Simulation summary

We ran PBEsol on MgGa2S3Se [P1] and found that its lowest optical phonon at the zone centre (negative if imaginary) is 92.89 cm⁻¹, its mean electronic relative permittivity is 5.788 and its long-wavelength refractive index (mean over directions) is 2.406.

When Sn2Ge3Si3 [R3m] is calculated with r2SCAN, the density of states within about 0.2 eV of the Fermi level is 0.017 states/eV per atom.

When HfTi2S6 [R-3] is calculated with r2SCAN+D3(BJ), the lowest optical phonon at the zone centre (negative if imaginary) is 71.65 cm⁻¹.

When Pb4SiGe5 [Cm] (on the lattice of Sn4SiGe5) is calculated with PET-OMat-S (machine-learned potential) (remark: without LO-TO splitting), the top optical phonon is 359 cm⁻¹.

When CdHfO3 [#148] (+2.4% biaxial (10-10) strain at constant perpendicular cell length) is calculated with r2SCAN50, the theoretical smallest direct gap is 7.697 eV.

When Hg5SeTe4 [Imm2] is calculated with PET-OMat-S (machine-learned potential), the energy of formation is -0.16 eV per atom.

When PbTe3 [#123] is calculated with r2SCAN, the energy of formation is -0.18 eV per atom.

When NiC2N2SeS [#8] is calculated with rVV10 (remark: without LO-TO splitting), the top optical phonon is 2107 cm⁻¹.

When BaMnGe [#129] ((100) in-plane biaxial strain of -1%) is calculated with r2SCAN (remark: doubtful: this method may have relaxed the cell to another structure than the given one), the volume is 31.5 Å³ per atom. Experiment gives unstrained BaMnGe (P4/nmm) a volume of 26.93 Å³/atom (diffraction).

We ran mBEEF on ScGaAl2N4 [#6] and found that its mean electron mass is 0.29 electron masses.

When VNi2Ga [#225] is calculated with HSE06, the density of states within about 0.2 eV of the Fermi level is 0.450 states/eV per atom and the mean Fermi velocity is 4.444 10⁵ m/s.

We ran PET-MAD-S 1.6+D3(BJ) (machine-learned potential) on Na2PtI4Br2 [#2] and found that its shear modulus (Hill average) is 6.48 GPa, its Young's modulus (Hill average) is 17.18 GPa, its highest zone-centre vibration of the computed cell is 209.8 cm⁻¹, its energy of mixing from Na2PtI6 and Na2PtBr6 in the R-3 structure is 8.977 meV/atom and its Poisson's ratio (Hill average) is 0.327.

When Cs4H4TeSSe2 [#8] is calculated with PBEsol, the theoretical band gap is 2.59 eV.

When Mg4GeS5 [#79] is calculated with r2SCAN (remark: doubtful), the mean electron mass is 0.22 electron masses.

When NaLi3H4 [Pm-3m] is calculated with PBEsol, the density is 1.033 g/cm³, the mean distance to the nearest neighbour is 2.126 Å, the lattice constant a is 4.252 Å, the mean distance from Li to its 6 nearest neighbours is 2.126 Å and the mean distance from Na to its 6 nearest neighbours is 2.126 Å.

We ran TM on CsHg2GaSe4 [I222] and found that its theoretical band gap is 1.42 eV.